Computed values

Compound, Symmetry, System, experiment, Method, Remark, Result
TiTa3NbC5, No. 44, -, -, PET-OMAD-S (machine-learned potential), -, average volume per atom 10.8 Å3/atom
Bi2S3, -, "2D form, keeping the Bi2Se3 lattice", -, HSE06@PBE, -, electron affinity (EA) 5.51 eV
ordered GeS0.5Se0.5, No. 31, -1.5% biaxial (010) strain at constant perpendicular cell length, -, rev-vdW-DF2, -, effective mass of electrons 0.27 mₑ
VSnS4, -, "2D form, strained +2% along both in-plane axes", -, DFT-PBEsol, -, net spin moment 0.11 μB/atom
Ga4As3Bi, No. 25, +0.75% (001) biaxial strain, -, PBE+D3(BJ), -, N(E) within ~0.2 eV of EF 0.014 states/eV per atom
L10 NiZn, No. 123, -, -, DFT-PBEsol, doubtful: it includes the strain energy of another functional's geometry, relative energy E_rel vs. the CsCl-type polymorph -15.67 meV/atom
cubic BaZrO3, Pm-3m, -, "band gap = 5.0 eV (perovskite, powder, optical spectroscopy)", HSE06@PBE, -, calculated bandgap 5.11 eV
WSTe, No. 187, +2.4% biaxial (0001) strain at constant perpendicular cell length, -, PET-MAD-S 1.6+D3(BJ) (machine-learned potential), without LO-TO splitting, highest-frequency Γ mode without LO–TO splitting 400 cm⁻¹
AlB2-type ZrB2, -, uniaxial [11-20] strain of +1.2%, -, DFT-r2SCAN, without LO-TO splitting, highest-frequency Γ mode without LO–TO splitting 770 cm⁻¹
ordered Ge0.25Si0.75O2, No. 5, -, -, DFT-PBEsol, -, effective mass of electrons 0.60 mₑ
Ba2AgAuBi2, No. 187, -, -, DFT (LDA), -, average volume per atom 30.7 Å3/atom
Au2Pb, No. 227, -0.8% (001) biaxial strain, unstrained Au2Pb (Fd-3m): volume = 20.75 Å³/atom (diffraction), EAM (force field), -, average volume per atom 21.0 Å3/atom
InGa3Se2S2, P3m1, +3.6% biaxial strain in the (10-10) plane, -, PBE+D3(BJ), -, effective mass of electrons 0.16 mₑ
Sn2Ge2Se5S3, -, "2D form, strained -1.2% along both in-plane axes", -, HSE06@PBE, "doubtful: the step to a band edge, which was taken from another method's bands, may not hold here", ionization potential (IP) 6.31 eV
NbSSe, No. 187, uniaxial [1-100] strain of +1%, -, PBE+D3(BJ), -, average transverse strain -0.230 %
In3AsSb2, No. 156, -, -, PW91, doubtful: it includes the strain energy of another functional's geometry, enthalpy of formation -0.16 eV atom⁻¹
Pb2ZrTiO6, No. 99, uniaxial [110] strain of -2%, -, DFT-PBE, -, unit cell dimension a 3.945 angstrom; c-axis lattice parameter 9.334 angstrom; mass per unit volume 7.424 g cm⁻³; mean distance to the closest neighbouring atom 2.058 angstrom; distance from titanium to the closest atom in its first coordination shell 1.751 angstrom; maximum distance from Ti to its first-shell neighbors 1.751 angstrom
CuInTe2, No. 12, -1% (100) biaxial strain, -, DFT-PBE, -, maximum distance from In to its first-shell neighbors 3.071 angstrom; strain perpendicular to the (100) plane 1.265 %
Pt3Cd3Sn2, Pm, +3% uniaxial strain along [001], -, DFT-PBEsol, -, average volume per atom 19.4 Å3/atom
GaAlO3, No. 31, -0.5% (001) biaxial strain, -, DFT (LDA), doubtful, directionally averaged hole effective mass (harmonic mean) 2.331 mₑ
C15 SrAl2, -, -, -, DFT-PBEsol, -, N(E) within ~0.2 eV of EF 0.488 states/eV per atom
In3Ga, Cmmm, "-4.5% biaxial strain in the (100) plane, other dimensions held", -, DFT-PBE, -, N(E) within ~0.2 eV of EF 0.392 states/eV per atom
WS2, -, "2D form, strained +1% along both in-plane axes", -, DFT-PBE, -, softest optical mode frequency at q = 0 (negative if unstable) 284.1 cm⁻¹
smithsonite (ZnCO3), No. 167, -1% (10-10) biaxial strain, -, HSE06@PBE, -, calculated minimum direct band gap 6.669 eV
LiSbBr4, -, 2D form, -, DFT-PBEsol, -, ionization potential (IP) 6.57 eV
Cu2TlTe2, I4/mmm, -, -, MACE-MPA-0 (machine-learned potential), -, average volume per atom 25.6 Å3/atom
CoMg3O4, No. 6, -, -, rigid-ion Morse (force field), -, compression modulus 117 GPa
Mo3TlTe3, No. 176, "ε = +1.5% along [11-20], all other strain components zero", -, DFT-PBEsol, -, ΔE vs. the undeformed cell 0.659 meV/atom; applied uniaxial stress (σ > 0 for tension) 0.668 GPa
rock-salt MgS, -, +1.5% (111) biaxial strain, -, DFT-PBEsol, -, directionally averaged hole effective mass (harmonic mean) 0.480 mₑ; ΔE vs. the undeformed cell 3.990 meV/atom; average in-plane stress (tensile positive) 2.415 GPa
Cd2MgS2Se, No. 156, -, -, DFT-PBE, -, calculated minimum direct band gap 1.030 eV
ordered Ge0.375Si0.625, No. 35, at 2 GPa, -, DFT-PBE, -, softest optical mode frequency at q = 0 (negative if unstable) 86.14 cm⁻¹
La4CuAlO8, C2/m, +1.2% biaxial strain in the (010) plane, -, DFT-PBEsol, -, ΔE vs. the undeformed cell 2.431 meV/atom; average in-plane stress (tensile positive) 2.619 GPa